Sc2AlN3 (space group I4/mmm) by PBEsol (remark: without LO-TO splitting) → highest Γ-point phonon frequency 710 cm^-1
GaInY<sub>2</sub>N<sub>4</sub> (space group #10) by LDA (remark: without LO-TO splitting) → highest Γ-point phonon frequency 612 cm^-1
rutile magnesium fluoride (space group #136) by PBE+D3 (remark: without LO-TO splitting) → highest Γ-point phonon frequency 490 cm^-1; vs experiment: highest zone-centre phonon 511.2 cm⁻¹ (rutile, single crystal, 300 K, Raman spectroscopy)
GeSi<sub>3</sub> (space group #156) by PBE (remark: without LO-TO splitting) → highest Γ-point phonon frequency 481 cm^-1; vs experiment: Si0.75Ge0.25 (diamond-type random alloy, Fd-3m): highest zone-centre phonon 502 cm⁻¹ (film, 300 K, Raman scattering)
ScPb2AsO6 (space group P4/mmm) by MACE-MPA-0 (machine-learned potential) (remark: without LO-TO splitting) → highest Γ-point phonon frequency 678 cm^-1
zinc-blende boron nitride, uniaxially strained by +1.2% along [110] by r²SCAN (remark: without LO-TO splitting) → highest Γ-point phonon frequency 1047 cm^-1; vs experiment: unstrained BN (zinc blende (cubic), F-43m): highest zone-centre phonon 1056 cm⁻¹ (Raman scattering)
MgZnO<sub>2</sub> (space group #31), -3% [010] uniaxial strain, lateral dimensions fixed by MACE-MPA-0 (machine-learned potential) (remark: without LO-TO splitting) → highest Γ-point phonon frequency 543 cm^-1
K<sub>2</sub>ClBr (space group #12), sheared by +2.25% between the [100] and [010] axes by PBEsol (remark: without LO-TO splitting) → highest Γ-point phonon frequency 151 cm^-1
WMoS<sub>2</sub>Se<sub>2</sub> (space group #187), +3.6% biaxial strain parallel to (0001), zero out-of-plane strain by rev-vdW-DF2 (remark: without LO-TO splitting) → highest Γ-point phonon frequency 428 cm^-1
TlGaSeTe (space group #5) by MACE-MPA-0 (machine-learned potential) (remark: without LO-TO splitting) → highest Γ-point phonon frequency 207 cm^-1
copper indium diselenide (space group #156), biaxially strained by -1% in the (0001) plane by PET-MAD-S 1.6 (machine-learned potential) (remark: without LO-TO splitting) → highest Γ-point phonon frequency 236 cm^-1; vs experiment: unstrained CuInSe2 (I-42d): highest zone-centre phonon 212 cm⁻¹ (unpolarised far-infrared reflectivity)
NbW<sub>3</sub>Se<sub>8</sub> (space group #187), +3% biaxial strain parallel to (0001), zero out-of-plane strain by r2SCAN+rVV10 (remark: without LO-TO splitting) → highest Γ-point phonon frequency 304 cm^-1
Rb<sub>2</sub>PdC<sub>2</sub> (space group #164), in the K<sub>2</sub>PdC<sub>2</sub> lattice by LDA (remark: without LO-TO splitting) → highest Γ-point phonon frequency 1888 cm^-1
hafnium oxide (space group #137) by PBE (remark: without LO-TO splitting) → highest Γ-point phonon frequency 651 cm^-1; vs experiment: HfO2 (P21/c): highest zone-centre phonon 773 cm⁻¹ (Raman scattering)
2H-silicon carbide (space group #186) by PET-MAD-S 1.6 (machine-learned potential) (remark: without LO-TO splitting) → highest Γ-point phonon frequency 828 cm^-1; vs experiment: SiC (3-layer polytype, F-43m): highest zone-centre phonon 795 cm⁻¹ (Raman)
potassium hexafluoronickelate(IV) (space group #225), in the Rb<sub>2</sub>NiF<sub>6</sub> lattice by PBE (remark: without LO-TO splitting) → highest Γ-point phonon frequency 597 cm^-1
BaCdBiF (space group P4/nmm) by r²SCAN (remark: without LO-TO splitting) → highest Γ-point phonon frequency 214 cm^-1
monoclinic Hg4TeSeS2 (space group Cm) by Stillinger-Weber (force field) (remark: without LO-TO splitting) → highest Γ-point phonon frequency 334 cm^-1
KMgSb (space group #129) by PBEsol+D3(BJ) (remark: without LO-TO splitting) → highest Γ-point phonon frequency 287 cm^-1
B1 titanium carbide, uniaxially strained by -2% along [001] by PBEsol (remark: without LO-TO splitting) → highest Γ-point phonon frequency 597 cm^-1
Ag<sub>2</sub>TaNbO<sub>6</sub> (space group #148) by PBEsol (remark: without LO-TO splitting) → highest Γ-point phonon frequency 883 cm^-1
strontium zirconate (space group #221), in the SrTiO<sub>3</sub> lattice by PBEsol (remark: without LO-TO splitting) → highest Γ-point phonon frequency 836 cm^-1
NiFePBr, two-dimensional crystal, in-plane uniaxial ε = +1.6%, ⊥ shortest lattice translation by PBEsol (remark: without LO-TO splitting) → highest Γ-point phonon frequency 430 cm^-1
tungsten ditelluride (space group #160) by rVV10 (remark: without LO-TO splitting) → highest Γ-point phonon frequency 228 cm^-1
Lu<sub>2</sub>F<sub>3</sub>Cl<sub>3</sub> (space group #187) by PET-MAD-S 1.6 (machine-learned potential) (remark: without LO-TO splitting) → highest Γ-point phonon frequency 412 cm^-1
SrCu2O2 (space group I41/amd), +1.6% biaxial strain in the (001) plane, other dimensions held by PBE (remark: without LO-TO splitting) → highest Γ-point phonon frequency 564 cm^-1
In<sub>2</sub>Al<sub>2</sub>PBi<sub>3</sub> (space group #25) by MACE-MPA-0+D3(BJ) (machine-learned potential) (remark: without LO-TO splitting) → highest Γ-point phonon frequency 375 cm^-1
YInAlN<sub>3</sub> (space group #107) by SevenNet-0+D3(BJ) (machine-learned potential) (remark: without LO-TO splitting) → highest Γ-point phonon frequency 632 cm^-1
TaVN<sub>2</sub> (space group #44) by PBE (remark: without LO-TO splitting) → highest Γ-point phonon frequency 700 cm^-1
SiGe (space group #44) by Tersoff (force field) (remark: without LO-TO splitting) → highest Γ-point phonon frequency 508 cm^-1; vs experiment: Si0.5Ge0.5 (diamond-type random alloy, Fd-3m): highest zone-centre phonon 490 cm⁻¹ (film, 300 K, Raman scattering)
Cd6S3Se2Te (space group P3m1) by MACE-MPA-0 (machine-learned potential) (remark: without LO-TO splitting) → highest Γ-point phonon frequency 262 cm^-1
Ti<sub>4</sub>NbN<sub>5</sub> (space group #166) by PET-OMAD-S (machine-learned potential) (remark: without LO-TO splitting) → highest Γ-point phonon frequency 616 cm^-1